Calculations on PbCu2O2 in C2/c (shear strain of +1.12% between the [001] and [010] directions) with r2SCAN meta-GGA (remark: doubtful) yield a hole mass (harmonic mean over directions) of 1.794 m_e. Calculations on AlCuAg in P3m1 with DFT (PBEsol) yield a density of states within about 0.2 eV of the Fermi level of 0.294 states/eV per atom, a mean Fermi velocity of 9.305 10⁵ m/s, a Drude plasma energy (mean over directions) of 7.616 eV, a Drude plasma energy (in the basal plane) of 7.347 eV, a Drude plasma energy (along c) of 8.127 eV and a resistivity times mean free path, ρλ (mean over directions) of 9.125 10⁻¹⁶ Ω m². With CHGNet 0.3.0 (machine-learned potential), we obtain for Sn2W in P6222 a volume of 20 Å³/atom. With EAM (force field), we obtain for Al10MoW in P312 a volume of 17 Å³/atom. Calculations on ZnCd2MgSe4 in I-4 (-2.4% (001) biaxial strain) with DFT (PBE) yield a calculated smallest direct gap of 1.113 eV. Calculations on In2YLaO6 in P3m1 (at a pressure of 9 GPa) with DFT (PBEsol) yield a calculated band gap of 1.7 eV. Calculations on HgCu2SiSe4 in I-4 (at a pressure of 4 GPa) with PBE0 yield a calculated band gap of 2.1 eV. With DFT (PBE), we obtain for Sn2SeTe in R-3m a volume of 30 Å³/atom. Calculations on Ti2LaNaO6 in P4/mmm (+0.8% strain applied along the [110] axis) with DFT (PBEsol) yield a mean transverse strain of -0.209 %. With DFT (PBEsol), we obtain for orthorhombic MgSiN2 in Pna21 (+3% biaxial strain in the (010) plane) a longest distance from Mg to its first shell of neighbours of 2.166 Å and a strain normal to the (010) plane of -2.324 %. With DFT (PBEsol), we obtain for PbTi2SnO6 in P4/mmm (at 6 GPa) a lattice constant a of 3.869 Å, a lattice constant c of 7.737 Å, a density of 7.421 g/cm³, a mean distance to the nearest neighbour of 2.091 Å, a shortest distance from Sn to its first shell of neighbours of 2.722 Å and a longest distance from Sn to its first shell of neighbours of 2.736 Å. Calculations on SrAl2HfO6 in R32 with DFT (PBEsol) yield a volume of 10 Å³/atom. Calculations on ScLuLa2O6 in Pm (at the lattice parameters of La2LuYO6) with DFT (PBEsol) yield a mean distance to the nearest neighbour of 2.197 Å and a mean distance from the Sc site to its 7 nearest neighbours of 2.324 Å. With DFT (PBE), we obtain for TaTiGaO6 in P42nm (at a pressure of 7.5 GPa) a change in volume of -3.351 %. With MACE-MPA-0 (machine-learned potential), we obtain for Ni2Pt in P-3m1 an energy of formation of 0.0 eV/atom. In experiments on BiMn (P63/mmc), the volume is 24.50 Å³/atom (diffraction). With DFT-LDA, we obtain for BiMn in P63/mmc a volume of 21 Å³/atom.